First-principles data

PET-OMat-S (machine-learned potential) gives FePdS2 (P-6m2) (at p = 16 GPa) a volume of 13.7 Å3/atom. SevenNet-l3i5 (machine-learned potential) gives Al3Fe2Mn (P4/mmm) a volume of 12.0 Å3/atom. EAM (force field) gives CoNi7 (R-3m) a volume of 11.1 Å3/atom. SevenNet-l3i5 (machine-learned potential) predicts that yttrium zirconate pyrochlore (+1.2% axial strain in the [001] direction) has a volume of 13.6 Å3/atom. HSE06 hybrid DFT predicts that Be4CdTe5 (P3m1) has a volume of 24.6 Å3/atom. DFT (PBEsol) predicts that B4Ni2Ta (Immm) has a volume of 8.5 Å3/atom. HSE06 hybrid DFT predicts that Al3Ti4 (P6/mmm) has a volume of 16.1 Å3/atom. r2SCAN+rVV10 gives AgHgNi2Sc4 (R-3m) a volume of 18.0 Å3/atom. DFT (PBEsol) predicts that Zr2CrMnCo2 (Cmcm) (+3% biaxial strain in the (100) plane) (remark: doubtful) has a volume of 14.3 Å3/atom. PBEsol+D3(BJ) gives orthorhombic mercury oxide (-0.75% axial strain in the [100] direction) (remark: doubtful: it relaxed to a cell whose proportions differ from the given one's by over 8%) a volume of 14.3 Å3/atom. Measurements on unstrained HgO (Pnma) find a volume of 16.07 Å³/atom (diffraction). r2SCAN meta-GGA gives InP (P63/mmc) a volume of 21.1 Å3/atom. As measured, InP (F-43m) has a volume of 25.41 Å³/atom (diffraction). DFT (PBEsol) predicts that calcium dicarbide (I4/mmm) (biaxial ε∥ = +3%, (001) plane) has a volume of 16.3 Å3/atom. Experiment gives unstrained CaC2 (P-1) a volume of 16.32 Å³/atom (diffraction). MACE-MPA-0 (machine-learned potential) gives MoNi9Sb2 (P4/mmm) a volume of 12.7 Å3/atom. DFT (PBEsol) predicts that CdSZr3 (Cmcm) has a volume of 20.3 Å3/atom. SOGGA gives GaN2NiZr4 (P-6m2) (biaxial ε∥ = -1.5%, (0001) plane) a volume of 14.8 Å3/atom. r2SCAN+D3(BJ) predicts that arsenic(III) selenide (C2/m) (-2% axial strain in the [010] direction) has a volume of 23.9 Å3/atom. In the lab, unstrained As2Se3 (C2/m) shows a volume of 23.13 Å³/atom (diffraction). HSE06+D3(BJ) predicts that C2H2Cl4 (P21/c) has a volume of 17.6 Å3/atom. In experiments on it, the volume is 18.25 Å³/atom (150 K, diffraction). DFT (PBEsol) gives Fe3Zn (R-3m) (spin polarization neglected) a volume of 10.6 Å3/atom. r2SCAN meta-GGA gives FeNbO6Pb2 (Fm-3m) (remark: not the ground state) a volume of 12.8 Å3/atom. r2SCAN meta-GGA gives LaO8Ta2Y (P2) a volume of 13.1 Å3/atom. OFR2 predicts that Cd3Se2Te (P3m1) has a volume of 30.2 Å3/atom. r2SCAN meta-GGA gives BiCs6SbTe6 (R3m) a volume of 49.2 Å3/atom. r2SCAN meta-GGA predicts that S2SeY2 (Imm2) has a volume of 27.1 Å3/atom. r2SCAN+D3(BJ) gives HfO3 (Cmcm) (+0.5% biaxial strain in the (010) plane) a volume of 11.6 Å3/atom.